{"compound": "Ti₂Pt₃Se₁₀", "space_group": "#12", "system": "freestanding sheet, thickness of 2 layers", "method": "HSE12", "calculated bandgap energy [eV]": 0.97}
{"compound": "PdNiTe", "space_group": "Pnma", "system": "(010) surface, 7.5 Å film", "method": "HSE06", "calculated bandgap energy [eV]": 0.00}
{"compound": "ordered In₀.₅Al₀.₅Se", "space_group": "#2", "method": "HISS", "calculated bandgap energy [eV]": 1.00}
{"compound": "Co₃Ni₈(100)", "space_group": "#12", "system": "film 3.8 angstroms in thickness", "method": "HSEsol", "calculated bandgap energy [eV]": 0.00}
{"compound": "Ni₅Si(001)", "space_group": "#59", "system": "film 9.8 angstroms in thickness", "method": "r2SCAN+rVV10", "calculated bandgap energy [eV]": 0.00}
{"compound": "Pd₃Se", "space_group": "#63", "method": "HSE06", "calculated bandgap energy [eV]": 0.00}
{"compound": "WCrB₂(100)", "space_group": "#109", "system": "film 4.5 angstroms in thickness", "method": "PBEsol+DMFT", "calculated bandgap energy [eV]": 0.00}
{"compound": "TiTe₂ (titanium(IV) telluride)", "space_group": "#166", "method": "HSE06+D3(BJ)", "calculated bandgap energy [eV]": 0.00, "measured": "TiTe2 (P-3m1): band gap = 0 eV (metallic, no gap)"}
{"compound": "Cr₃N₂", "system": "(0001)-oriented film, ≈7 Å thick, N → O substitution at the outermost N sites", "method": "HSE03", "calculated bandgap energy [eV]": 0.00}
{"compound": "YSc₂Te₄(001)", "space_group": "#12", "system": "film 12.8 angstroms in thickness", "method": "HSE03", "calculated bandgap energy [eV]": 0.00}
{"compound": "CsRbAuCl(112̄0)", "space_group": "#160", "system": "film 14.4 angstroms in thickness", "method": "sX-LDA", "calculated bandgap energy [eV]": 2.44}
{"compound": "Mo6CoIr", "space_group": "Pm-3", "method": "PBEsol+DMFT", "calculated bandgap energy [eV]": 0.00}
{"compound": "Hf₂PbC (hafnium lead carbide)", "space_group": "#194", "system": "(112̄0)-oriented surface, film 6.7 angstroms in thickness", "method": "r2SCAN", "calculated bandgap energy [eV]": 0.00}
{"compound": "Cs₂GeBr₆", "space_group": "#225", "method": "HSE06", "calculated bandgap energy [eV]": 2.17}
{"compound": "NiAs-type niobium(II) sulfide(101̄0)", "space_group": "#194", "system": "film 11.3 angstroms in thickness", "method": "HSE06", "calculated bandgap energy [eV]": 0.00}
{"compound": "Fe₅Co₆Al", "space_group": "#71", "method": "HSEsol", "calculated bandgap energy [eV]": 0.00}